{"compound": "orthorhombic UCa3N4", "space_group": "No. 65", "method": "r2SCAN+rVV10", "magnetic moment per atom [μB/atom]": 0.00}
{"compound": "trigonal Pb2BO3F", "space_group": "No. 150", "method": "r2SCAN+rVV10", "magnetic moment per atom [μB/atom]": 0.00}
{"compound": "monoclinic Bi2YO3Cl3", "space_group": "No. 12", "method": "r2SCAN, of the electrons alone, at long wavelengths", "birefringence magnitude": 0.212, "real part of the refractive index": 2.191}
{"compound": "monoclinic Tl3O2H2Cl", "space_group": "No. 8", "method": "vdW-DF-cx", "volume per atom [Å3/atom]": 18.8}
{"compound": "tetragonal Cu2Pd5Pr", "space_group": "No. 139", "method": "DFT-PBEsol", "crystal density [g cm⁻³]": 10.76, "Fermi-level density of states [per eV per atom]": 0.31}
{"compound": "hexagonal Ni2CaSi", "space_group": "No. 194", "method": "DFT-r2SCAN", "minimum eigenvalue of the electron-phonon resistivity tensor ρe-ph at 300 K [uOhm cm]": 8.48, "maximum-to-minimum directional resistivity ratio": 5.92, "phonon contribution to the resistivity at 77 K (Ziman formula, r2SCAN meta-GGA) [uOhm cm]": 1.57, "temperature coefficient of the phonon-limited resistivity at 300 K in r2SCAN [% per K]": 0.37, "Drude relaxation time at 300 K (r2SCAN) [fs]": 13.3, "ħω_p (r²SCAN) [eV]": 5.60}
{"compound": "cubic Cs2SCl6", "space_group": "No. 225", "method": "r2SCAN+rVV10", "crystal density [g cm⁻³]": 3.27, "ΔE vs. competing phases [meV/atom]": -81, "atomisation energy per atom [eV/atom]": 2.70}
{"compound": "orthorhombic PdBaH4", "space_group": "No. 71", "method": "r2SCAN+rVV10", "formation energy [eV/atom]": -0.48}
{"compound": "hexagonal Mo2Ti3Si3C", "space_group": "No. 193", "method": "DFT-r2SCAN", "magnetic moment per atom [μB/atom]": 0.00}
{"compound": "tetragonal BiLaOS2", "method": "DFT-HSE06", "calculated bandgap energy [eV]": 1.25, "lab value": "optical gap = 1.0 eV (from a Tauc plot that assumes a direct transition, at an unstated temperature, by diffuse reflectance, on a powder)"}
{"compound": "Rh2O3", "space_group": "R-3c", "system": "temperature: 300", "method": "Boltzmann equation in PET-MAD, on a structure that the potential relaxed and DFT didn't", "orientationally averaged κph at T = 300 K from the BTE with MLIP force constants [W/(m K)]": 62.16, "κL along the highest-κL direction (BTE, MLIP, 300 K) [W/(m K)]": 63.45, "lowest directional lattice thermal conductivity at 300 K from the Boltzmann transport equation with a machine-learning interatomic potential [W/(m K)]": 59.58, "κph anisotropy ratio (max/min, 300 K, MLFF + BTE)": 1.06, "κL,avg (300 K, isotopically pure, BTE, MLIP) [W/(m K)]": 62.20, "average phonon linewidth as a percentage of frequency at 300 K from a BTE calculation with a machine learning potential (MLP) [%]": 0.5}
{"compound": "monoclinic Sn3SrBa3Si", "space_group": "No. 12", "method": "DFT-r2SCAN", "volume per atom [Å3/atom]": 36.6}